First-principles data

When ruthenium aluminum oxide (Ru2AlO4) (space group Fd-3m, cubic) is calculated with PET-OMat-S (machine-learned potential), the volume per atom is 10.7 Å3/atom. We ran MACE-MPA-0 (machine-learned potential) on CdMgSSe (space group P3m1, trigonal) (+1.5% biaxial strain in the (11-20) plane, other dimensions held) and found that its strain energy is 3.847 meV/atom and its average in-plane stress (tensile positive) is 1.499 GPa. We ran r2SCAN on lead cadmium telluride (PbCd4Te5) (space group C2/m, monoclinic) and found that its ΔH_f is -0.43 eV atom⁻¹. When BaSrIrO4 (space group I4mm) (-1.2% biaxial strain in the (001) plane) is calculated with PBEsol, the calculated band gap E_g is 0.00 eV. We ran PBE on a two-dimensional structure of tin sulfide (SnS) (-1.5% biaxial strain in its plane) and found that its strain energy is 3.361 meV/atom and its mean in-plane 2D stress (positive = tensile) is -0.706 N/m. When tantalum niobium chromium nitride (Ta3NbCr2N6) (space group Pm, monoclinic) (no spin) is calculated with r2SCAN (remark: doubtful: it includes the strain energy of another functional's geometry), the energy relative to the FM-initialized state is 431.1 meV per Cr atom. When bismuth ruthenium iron oxide (Bi2RuFeO6) (space group C2/m, monoclinic) is calculated with MACE-MPA-0 (machine-learned potential), the bulk elastic modulus is 106 GPa. When wurtzite CdS (+6.75% shear strain between [11-20] and [0001]) is calculated with r2SCAN, the frequency of the lowest Γ-point optical mode (negative values denote imaginary frequencies) is 42.30 1/cm. We ran PBE+D3(BJ) on niobium tungsten sulfide (NbW3S8) (space group P-6m2, hexagonal) (+1.2% biaxial strain in the (0001) plane) and found that its strain along the (0001) plane normal is -0.331 %. When La3Rh2 intermetallic (space group R-3, rhombohedral) is calculated with PBEsol, the density of states within about 0.4 eV of the Fermi energy is 0.809 states/eV per atom. When paraelectric LiNbO3 is calculated with PBEsol, the relative energy vs. the C2/m polymorph is -23.01 meV/atom. When CoCuAl2 intermetallic (space group P4/mmm, tetragonal) (-0.75% uniaxial strain along [100]) is calculated with PBE, the volume per atom is 12.5 Å3/atom. We ran MACE-MPA-0 (machine-learned potential) on Hf6ZrTaN8 (space group Fmm2) (+1% biaxial strain in the (100) plane) and found that its strain energy is 3.887 meV/atom and its average in-plane stress (tensile positive) is 5.280 GPa. When Co3Cu5 intermetallic (space group P2/m, monoclinic) is calculated with PBE, the density of states within about 0.2 eV of the Fermi energy is 0.741 states/eV per atom, the spin polarization near the Fermi level is -57.29 % and the largest on-site spin moment is 1.805 μ_B. When hafnium titanium oxide (HfTiO4) (space group P21, monoclinic) (-2.25% biaxial strain in the (001) plane) is calculated with PBEsol, the lattice parameter along the a axis is 4.822 Å, the unit-cell parameter b is 4.912 Å, the c lattice constant is 5.195 Å, the crystallographic density D_x is 7.926 g/cm^3, the mean distance to the closest neighbouring atom is 1.960 Å and the d_min(Hf–first shell) is 1.994 Å. When unstrained HfTiO4 (Pbcn) is measured, the density is 7.21 g/cm³. When Li4SrSe2Br2 (space group P4/mmm, tetragonal) (+1.5% uniaxial strain along [110]) is calculated with HSE06@PBE, the calculated min. direct gap is 3.652 eV. We ran r2SCAN on gamma-Si3N4 and found that its calculated min. direct gap is 4.029 eV. Experimentally, Si3N4 (Fd-3m) has a band gap of 4.8 eV (cubic spinel, powder, soft X-ray absorption and emission spectroscopy). When zinc thallium gallium oxide (ZnTlGaO4) (space group R3m, rhombohedral) is calculated with PBE, the lattice parameter along the a axis is 3.429 Å, the c lattice constant is 26.29 Å, the crystallographic density D_x is 7.508 g/cm^3, the mean distance to the closest neighbouring atom is 2.024 Å, the d_min(Zn–first shell) is 2.003 Å and the distance from zinc to the furthest atom in its first coordination sphere is 2.041 Å. When tantalum vanadium oxide (TaVO5) (space group Pm, monoclinic) (at 4.5 GPa) is calculated with PBEsol (remark: doubtful), the electron effective mass is 1.20 m_e. When hafnium titanium nitride (Hf3TiN4) (space group Pm-3m, cubic) (+2.4% uniaxial strain along [111], other dimensions held) is calculated with PBEsol, the calculated band gap E_g is 0.00 eV. When Al2GaP2As (space group P3m1) (-1% uniaxial strain along [11-20]) is calculated with HSE06@PBE, the calculated band gap E_g is 1.78 eV. We ran PBEsol on LiNa2CuSe2 (space group P-6m2) (+0.5% biaxial strain in the (0001) plane) and found that its volume per atom is 19.8 Å3/atom. We ran PBE on GeSi5N8 (space group R-3m) and found that its bulk elastic modulus is 280 GPa. We ran PBE+D3(BJ) on TiPtS2Se2 (space group P2/m, monoclinic) (on the lattice of SnPtS2Se2) and found that its bulk elastic modulus is 25 GPa.